{"formula": "Na2PtH6", "sg": "Fm-3m, No. 225", "case": "pH: 7", "xc": "a Pourbaix diagram (r²SCAN, with tabulated energies of ions and oxides)", "energy above the Pourbaix hull at pH = 7 and E = 0.4 V [eV atom⁻¹]": 0.75, "dissolved plus gaseous atom fraction on an O- and H-free basis (pH = 7, E = 0.4 V) [%]": 67, "V(O-containing solid products)/V(parent) at pH 7, E = 0.4 V": 0.0}